DFT results

crystal & space group & system & measured & functional & atomic volume [Å^3/atom] \\
\hline
Ta₈Ru₃Zn & P4/mmm, #123 & at 8 GPa & - & hybrid DFT (HSE06) & 16 \\
ordered W₀.₂₅Mo₀.₇₅ & P2₁/m, #11 & - & - & DFT (PBEsol) & 16 \\
GdCdAsO & P4/nmm & -2.4% biaxial strain in the (001) plane & - & DFT (r2SCAN) & 19 \\
Mg₄Pt₃In & P4/mmm, #123 & - & - & PET-OMat-S (machine-learned potential) & 17 \\
UTi₂ & Fd-3m, #227 & - & - & SevenNet-0 (machine-learned potential) & 19 \\
ordered InTe₀.₅Se₀.₂₅S₀.₂₅ & R3m, #160 & under biaxial strain of +0.75% in the (0001) plane & - & DFT (LDA) & 30 \\
TiRhAgSn & F-43m & - & - & DFT (PBEsol) & 16 \\
TaB & Pnma, #62 & - & TaB (Cmcm): volume 11.21 Å³/atom (diffraction) & hybrid DFT (HSE06) & 11 \\
HfS2Br2 & C2/m & +4.5% biaxial strain in the (001) plane & - & PET-OMat-S+D3(BJ) (machine-learned potential) & 27 \\
GeSb₄S₇ & P-3m1, #164 & under biaxial strain of +0.75% in the (0001) plane & - & rev-vdW-DF2 & 24 \\
W₄Nb₃ReSn₄ & Amm2, #38 & - & - & hybrid DFT (HSE06) & 19 \\
KAgPtF₆ & P312, #149 & under biaxial strain of -1% in the (0001) plane & - & DFT (r2SCAN) & 17 \\
CoZr₄N₅ & I4/m, #87 & ISPIN = 1 & - & DFT (PBEsol) & 11 \\
H₂FeO₂ & P-3m1, #164 & - & H2FeO2 (Cmcm): volume 7.45 Å³/atom (diffraction) & rev-vdW-DF2 & 8 \\
PbSb2O6-type MnSb₂O₆ & - & - & volume 12.16 Å³/atom (298 K, diffraction) & N12 & 12 \\
VMn₂Si & P4/mmm, #123 & - & - & WC & 11 \\
Nb₂Mg & I4/mmm, #139 & - & - & HISS & 19 \\
PuNi₂Si₂ & I4/mmm, #139 & - & - & MACE-MPA-0 (machine-learned potential) & 15 \\
CuSiO₃ & R3c, #161 & - & CuSiO3 (R-3): volume 15.50 Å³/atom (diffraction) & BLYP+D3(BJ) & 9 \\
paratellurite (TeO₂) & - & under biaxial strain of +1% in the (001) plane & unstrained TeO2 (P41212): volume 14.66 Å³/atom (diffraction) & PET-OMat-S (machine-learned potential) & 16 \\
Ti2NbSb & Ama2 & -0.75% biaxial strain in the (001) plane & - & DFT (r2SCAN) & 18 \\
Rb₂SbSeCl₅ & I4mm, #107 & - & - & hybrid DFT (HSE06) & 32 \\
MgSc₂SiS₆ & R-3, #148 & - & - & hybrid DFT (HSE06) & 19 \\
Fe₇Co₅PtNi & P4mm, #99 & - & - & DFT (r2SCAN) & 12 \\